Within mBEEF, MgZnS2 (space group P3m1) is found to have a cell volume per atom of 21 Å³ per atom. Within WC, rhombohedral GaPZr$_{2}$ (space group #166) is found to have a calculated band gap E$_{g}$ of 0.0 eV. Within r2SCAN meta-GGA, orthorhombic BGa$_{3}$P$_{3}$Sb (space group #38) is found to have a cell volume per atom of 20 Å³ per atom. cubic AuInZr (space group #216) was studied in GGA-PBEsol, where its E$_{form}$ equals -0.5 eV per atom. Within HSE03+SOC, tetragonal AuLiO$_{4}$Sr$_{2}$ (space group #123) is found to have a bulk modulus of 95 GPa. Within r2SCAN meta-GGA, tetragonal Mn$_{3}$Nb$_{2}$V (space group #123) (+2% (110) biaxial strain) (remark: without LO-TO splitting) is found to have a top zone-centre optical mode of 329 cm^-1. Within RPA@r2SCAN, CaZrB4 (space group P6/mmm) is found to have an E$_{form}$ of -0.6 eV per atom. Within DFT-LDA, tetragonal O$_{4}$SnTi (space group #109) is found to have a cell volume per atom of 11 Å³ per atom. B19 PtV (+4.5% strain along the [001] axis, no transverse cell relaxation) was studied in v2-sregTM, where its calculated band gap E$_{g}$ equals 0.0 eV. Within BEEF-vdW, hexagonal ordered W$_{0.5}$Mo$_{0.5}$S$_{2}$ (space group #187) (-3% strain along the [11$\bar{2}$0] axis, no transverse cell relaxation) (remark: without LO-TO splitting) is found to have a top zone-centre optical mode of 461 cm^-1. Within r2SCAN meta-GGA, cubic AuHfIn (space group #216) is found to have a unit-cell edge length a of 6.422 Å, a theoretical density of 12.29 g/cm^3, a mean nearest-neighbour distance of 2.781 Å, a shortest center-to-vertex distance in the Au coordination polyhedron of 2.781 Å and a maximum first-shell bond length around gold of 2.781 Å. cubic ordered Sr$_{0.75}$Ca$_{0.25}$O (space group #221) was studied in OFR2, where its E$_{form}$ equals -2.8 eV per atom. Within r2SCAN meta-GGA, K2NiF4-type F$_{4}$Rb$_{2}$Zn (space group #139) is found to have a cell volume per atom of 17 Å³ per atom. Within GGA-PBEsol, YCd2PO6 (space group R-3) is found to have a v$_{t}$ (polycrystal) of 3.510 km/s and a θ$_{D}$ from the mean sound velocity of 523.6 K. Within rev-vdW-DF2, tetragonal Ru$_{2}$SiV (space group #123) is found to have an average DOS within approximately ±0.2 eV of the Fermi level of 0.707 states/eV per atom and a Fermi velocity averaged over the Fermi surface of 3.611 10⁵ m/s. InNbO4 (space group P2/c) (at 8 GPa) was studied in HSE06 hybrid DFT (remark: without LO-TO splitting), where its top zone-centre optical mode equals 860 cm^-1. Measurements on InNbO4 (P2/c) at ambient pressure find a highest zone-centre phonon of 817 cm⁻¹ (powder, Raman spectroscopy). monoclinic Cd$_{2}$KLi$_{2}$O$_{4}$Rb (space group #8) was studied in vdW-DF-cx, where its hole effective mass (harmonic mean over directions) equals 0.953 m_0. monoclinic Br$_{3}$Pb (space group #12) was studied in evGW0@PBEsol, where its calculated minimum direct band gap equals 3.639 eV. monoclinic Al$_{5}$As$_{3}$In$_{2}$N$_{4}$ (space group #8) (with the lattice vectors of In$_{2}$Ga$_{5}$N$_{4}$As$_{3}$) was studied in r2SCAN meta-GGA, where its lowest ω$_{opt}$(Γ) (< 0 if imaginary) equals 59.97 cm^-1. Sr3BSbO3 (space group P63/mmc) was studied in GGA-PBEsol, where its static k value equals 12. Within rMS-RPBEl, tetragonal AgAu$_{2}$In$_{2}$Sn (space group #115) (-2.25% (001) biaxial strain) (remark: doubtful) is found to have an energy relative to the unstrained structure of 3.336 meV per atom. Within GGA-PBEsol, trigonal Cd$_{3}$Se$_{2}$Te$_{4}$Zn$_{3}$ (space group #156) is found to have a bulk modulus of 46 GPa. TiV2Ga4 (space group I4/mmm) was studied in GGA-PBEsol, where its C$_{33}$ equals 257.4 GPa, its C$_{44}$ equals 95.19 GPa, its ν$_{H}$ equals 0.227, its longitudinal acoustic velocity (polycrystalline average) equals 6.239 km/s, its v$_{t}$ (polycrystal) equals 3.707 km/s and its θ$_{D}$ from the mean sound velocity equals 501.9 K. rhombohedral F$_{6}$SrV (space group #166) was studied in AM05 (remark: without LO-TO splitting), where its top zone-centre optical mode equals 617 cm^-1. Within GGA-PBEsol, cubic AgGaSc$_{2}$ (space group #225) is found to have a Fermi velocity averaged over the Fermi surface of 2.627 10⁵ m/s. Within r2SCAN+D3(BJ)-ATM, tetragonal F$_{5}$K$_{2}$MoO (space group #107) is found to have a calculated band gap E$_{g}$ of 1.6 eV. tetragonal MoSe$_{4}$Sr (space group #88) was studied in MN12-SX, where its calculated minimum direct band gap equals 1.220 eV. monoclinic Ca$_{2}$Ga$_{3}$Si (space group #8) was studied in DFT-LDA, where its E$_{form}$ equals -0.5 eV per atom. Within GGA-PBEsol, rhombohedral CdHg$_{3}$MgS$_{5}$ (space group #160) (-4.5% (10$\bar{1}$0) biaxial strain) is found to have an energy relative to the unstrained structure of 23.45 meV per atom and an average in-plane stress (tensile positive) of -3.322 GPa. tetragonal AgPt$_{2}$Ta (space group #139) was studied in LDA (VWN), where its calculated band gap E$_{g}$ equals 0.0 eV. monoclinic At$_{6}$H$_{3}$LaSc$_{2}$ (space group #8) was studied in PET-MAD-S 1.6+D3(BJ) (machine-learned potential), where its Hill shear modulus equals 15.94 GPa, its E$_{VRH}$ equals 40.55 GPa and its ν$_{H}$ equals 0.272. tetragonal Ga$_{5}$HfTi$_{2}$ (space group #107) was studied in HSE06 hybrid DFT (remark: doubtful: it includes the strain energy of another functional's geometry), where its E$_{form}$ equals -0.4 eV per atom.